Task: estimate the HSE result for a sheet of GaTe (biaxially strained in-plane by +2.4%).
Answer: ionization energy 5.57 eV

Task: estimate the r²SCAN result for Sn-site Bi (BiSn) (site 2 of 2) in Sn₂GeSiO₈ [Imm2, no. 44] (with 16.7% bismuth) (remark: doubtful).
Answer: computed widest gap in the density of states around EF 0.796 eV

Task: estimate the GGA-PBEsol result for the (010) surface of SrZn2Si2 [Imm2] (6.6 Å film).
Answer: surface energy σ 0.98 J m⁻²

Task: estimate the DFT-LDA result for the (100) surface of AlCu [C2/m] (7.6 Å film) (remark: doubtful: it includes the strain energy of another functional's geometry).
Answer: surface energy σ 1.51 J m⁻²

Q: What does GGA-PBEsol give for Sb-site Sn (SnSb) in a sheet of ScSbSeTe₂ (substituted fraction x = 1/7) (remark: doubtful)?
A: The substitutional energy is -0.40 eV.

Task: estimate the GGA-PBE result for Fe₃Co₂Pt [P2/m, no. 10].
Answer: volume per atom 12.4 Å³/atom

Q: What does GGA-PBE give for W substituting for Sc (site 2 of 5) in ScZr [P3m1] (20% W)?
A: The DOS near EF (about ±0.4 eV) is 1.383 states/eV per atom.

Task: estimate the GGA-PBE result for wurtzite SiC (remark: doubtful: it includes the strain energy of another functional's geometry).
Answer: formation energy from the elements -0.23 eV atom⁻¹
In experiments on SiC (phase not stated), the formation enthalpy is -65.3 kJ/mol (298 K).

Q: What does GGA-PBEsol give for the (110) surface of Heusler ScCu2In [Fm-3m] (6.7 Å film)?
A: The DOS near EF (about ±0.2 eV) is 0.632 states/eV per atom.

Task: estimate the r²SCAN+D3(BJ) result for a sheet of Bi₂Sb₂SeTeS₄ (remark: doubtful: it includes the strain energy of another functional's geometry).
Answer: alloy formation energy referenced to the corresponding Bi₂Sb₂SeTe₅ and Bi₂Sb₂SeS₅ sheets -8.922 meV per atom

Task: estimate the r²SCAN result for Ga3In2AsSb4 [Cm].
Answer: volume per atom 29.9 Å³/atom

Task: estimate the HSE06@PBE result for the (110) cubic SrF₂ surface [Fm3̄m, no. 225] (film thickness 12.2 Å).
Answer: computed minimum direct energy gap 7.470 eV

Q: What does r²SCAN give for Ga₅AlSbAs₅ [P2, no. 3]?
A: The calculated density is 5.083 g cm⁻³, the mean nearest-neighbour distance is 2.473 angstrom, the cell length a is 5.750 angstrom, the length of lattice vector b is 5.752 angstrom, the lattice parameter c is 9.079 angstrom and the lattice angle β of the conventional cell is 108.5 deg.

Task: estimate the GGA-PBEsol result for AlGa3N4 [Cm].
Answer: volume per atom 11.1 Å³/atom

Q: What does GGA-PBE give for Na-site Ag (AgNa) in NaLiPt₄ [F4̄3m, no. 216] (substituted fraction x = 1/4)?
A: The cell length a is 7.498 angstrom, the average nearest-neighbor distance at the 16-coordinate dopant site is 3.108 angstrom and the ΔV_atom/V_atom is -0.483 %.

Q: What does GGA-PBE give for the (110) NiCuAl₂ surface [P4/mmm, no. 123] (film thickness 4.1 Å)?
A: The DOS near EF (about ±0.2 eV) is 0.358 states/eV per atom.

Task: estimate the MACE-MPA-0 (machine-learned potential) result for HfSn3Si2Ge2O16 [Pmm2].
Answer: shear modulus (VRH average) 113.2 GPa, E_Hill 287.6 GPa, maximum phonon frequency at Γ (simulation cell) 799.6 cm^-1, ΔE_mix vs. Immm Sn₂SiGeO₈ and Immm Hf₂SiGeO₈ 1.888 meV per atom, polycrystalline Poisson's ratio ν (Hill average) 0.270 and polycrystalline longitudinal sound velocity 7.472 km/s

Q: What does GGA-PBE give for the (100) surface of CaBe2Ge2 [P4/nmm] (8.1 Å film)?
A: The WF is 4.01 eV.

Task: estimate the GGA-PBE result for N-site As (AsN) (site 2 of 7) in In₅GaAlN₇ [Cm, no. 8] (substituted fraction x = 1/21).
Answer: cell length a 6.037 angstrom, length of lattice vector b 3.485 angstrom, lattice parameter c 20.23 angstrom, average nearest-neighbor distance at the 4-coordinate dopant site 2.502 angstrom and ΔV_atom/V_atom 3.179 %

Task: estimate the r²SCAN result for Bi substituting for Se (site 4 of 6) in Cd3HgZnSe5 [P1] (1 in 20).
Answer: cell length a 7.460 angstrom, length of lattice vector b 7.446 angstrom, lattice parameter c 11.39 angstrom, average nearest-neighbor distance at the 4-coordinate dopant site 2.798 angstrom and ΔV_atom/V_atom 1.286 %

Q: What does MACE-MPA-0+D3(BJ) (machine-learned potential) give for a sheet of Bi₂OS₂ [P4/nmm, no. 129] (2-layer-thick film)?
A: The cleavage energy is 0.83 J m⁻².

Q: What does MACE-MPA-0 (machine-learned potential) give for CoCuSi₂ [Pmc2₁, no. 26] (remark: doubtful: it relaxed to a cell whose proportions differ from the given one's by over 8%; without LO-TO splitting)?
A: The maximum zone-center phonon frequency (no LO-TO splitting) is 343 cm^-1.

Q: What does GGA-PBE give for the (110) surface of chalcopyrite ZnGeP2 [I-42d] (3.9 Å film)?
A: The ionization energy is 5.71 eV.

Q: What does r²SCAN give for the (100) TaTiSi₂ surface [Cmmm, no. 65] (film thickness 8.9 Å) (remark: doubtful)?
A: The DOS near EF (about ±0.2 eV) is 0.712 states/eV per atom.

Task: estimate the r²SCAN+rVV10 result for Ge-site P (PGe) (site 3 of 5) in Si₃Ge₅ [P3m1, no. 156] (with 20% phosphorus) (remark: doubtful).
Answer: M_tot per cell 0.224 μB and highest spin moment of any atom 0.043 μB

Task: estimate the PET-OMat-S (machine-learned potential) result for TiPdSi₂ [Pmc2₁, no. 26].
Answer: wavenumber of the lowest-lying optical phonon at the Brillouin zone centre (negative if imaginary) 88.79 cm^-1

Q: What does GGA-PBEsol give for neutral Ge on the Si site (GeSi) (site 1 of 2) in GeSi₃O₈ [C2, no. 5] (periodic cell with 24 atoms)?
A: The computed widest gap in the density of states around EF is 4.570 eV and the computed ε(lowest unoccupied) − ε(highest occupied) is 4.570 eV.

Q: What does LAK give for the (100) Cd₂Zn₃Se₄Te surface [Imm2, no. 44] (film thickness 6.3 Å)?
A: The ionization energy is 5.74 eV.

Q: What does rev-vdW-DF2 give for CdI2-type FeI₂?
A: The DOS near EF (about ±0.4 eV) is 1.030 states/eV per atom and the highest spin moment of any atom is 3.339 μB.
In the lab, it shows an ordered moment of 3.7 μB (for Fe).

Q: What does PET-OMat-S (machine-learned potential) give for a neutral missing As atom (VAs) in CuAu-ordered Ga₂PAs [P4̄m2, no. 115] (32-atom supercell, referenced to the pure elements)?
A: The defect formation energy is 2.92 eV.

Task: estimate the MACE-MPA-0 (machine-learned potential) result for SrPb₂MgNb₂O₉ [P3̄m1, no. 164].
Answer: formation energy from the elements -2.47 eV atom⁻¹

Task: estimate the HSE06@PBE result for CdPbO₂ [P4mm, no. 99].
Answer: computed electronic band gap 1.38 eV